- trigonal HgO [P3₂21], +2.4% uniaxial strain along [0001]: rVV10 lowest Γ-point phonon frequency excluding acoustic modes (imaginary reported as negative) 35.33 cm^-1
- GeSi3 [P-4m2], +4.5% shear strain between [100] and [001]: MN15 theoretical band-gap energy 1.77 eV
- trigonal TiIrAl₃ [P3m1]: r²SCAN+rVV10+SOC theoretical band-gap energy 0.00 eV
- monoclinic NiWO₄, +1.5% biaxial strain in the (010) plane: DFT (PBEsol) (remark: not the ground state; without LO-TO splitting) highest-frequency Γ mode without LO–TO splitting 817 cm^-1 [experiment: unstrained NiWO4 (monoclinic wolframite, P2/c): highest zone-centre phonon 892 cm⁻¹ (single crystal, 300 K, polarized Raman scattering)]
- tetragonal Li₂BeSnSe₄ [I-4]: DFT (PBEsol) total (electronic + ionic) dielectric constant 8.9
- tetragonal ordered CaSe₀.₅Te₀.₅ [P4/mmm]: DFT (PBEsol) total-energy difference E − E_R-3m 27.88 meV per atom
- orthorhombic ZnSi [Pnma]: DFT (PBEsol) theoretical band-gap energy 0.00 eV
- orthorhombic Ti₄CN₃ [Amm2]: HSE06 hybrid DFT magnetic moment per atom 0.26 Bohr magnetons per atom
- orthorhombic SiC [Cmmm], at 2 GPa: rev-vdW-DF2 atomic volume 14.3 Å^3/atom [experiment: SiC (51-layer polytype, R3m) at ambient pressure: volume 10.34 Å³/atom (diffraction)]
- PdSiS4 [C2/m]: PBEsol+DMFT largest paramagnetic-state d-shell local moment at long times 0.000 Bohr magnetons, instantaneous d-shell moment (maximum over sites) 0.991 Bohr magnetons
- monoclinic K₂AcAlSe₄ [P2/m]: r2SCAN meta-GGA heat of formation -1.51 eV/atom
- rhombohedral LuAlO₃ [R-3c]: DFT (PBEsol) atomic volume 9.9 Å^3/atom
- layered perovskite Rb₂MgF₄, +2% uniaxial strain along [100]: r2SCAN meta-GGA lowest Γ-point phonon frequency excluding acoustic modes (imaginary reported as negative) 82.04 cm^-1
- V2W3 [R-3m]: DFT (PBEsol) density of states within about 0.2 eV of the Fermi energy 0.536 states/eV per atom, GH 108.6 GPa, Hill-averaged Young's modulus 287.6 GPa, C11 413.1 GPa, C12 194.9 GPa, C13 213.5 GPa
- trigonal Hf₃MoSe₅Te₃ [P3m1]: r²SCAN+rVV10 density of states within about 0.4 eV of the Fermi energy 0.351 states/eV per atom
- gamma TiAl: HSE06 hybrid DFT density of states within about 0.4 eV of the Fermi energy 0.594 states/eV per atom